[r2SCANh] BaNi2As2O8 (R-3, #148): calculated largest Eg near the Fermi energy = 4.163 eV, calculated energy gap between occupied and unoccupied states = 4.163 eV, highest spin magnetic moment among all atomic sites = 1.735 Bohr magnetons; vs experiment: ordered moment 2 μB (for Ni, 4.2 K, neutron diffraction)
[HSE] MnGa2S2Se2 (P1): calculated largest Eg near the Fermi energy = 2.803 eV, calculated energy gap between occupied and unoccupied states = 2.803 eV, highest spin magnetic moment among all atomic sites = 4.489 Bohr magnetons
[HSE] tetragonal BaTiO3 (P4mm, #99), neutral vacancy on the O sublattice (next to 1 Ti), simulation box of 30 atoms (remark: doubtful: the moment doesn't fit the electron count, so bands are partly filled on this k-mesh): calculated largest Eg near the Fermi energy = 3.010 eV, calculated energy gap between occupied and unoccupied states = 0.000 eV, net spin magnetic moment per cell = 1.499 Bohr magnetons, highest spin magnetic moment among all atomic sites = 0.182 Bohr magnetons; vs experiment: BaTiO3 (P4mm): band gap 3.3 eV (n-type)
[r2SCAN+rVV10] ZnS (P3m1, #156), Zn-site Ge (site 1 of 8), site fraction 1/24: calculated largest Eg near the Fermi energy = 1.725 eV, calculated energy gap between occupied and unoccupied states = 1.725 eV; vs experiment: undoped ZnS (β, F-43m): band gap 3.66 eV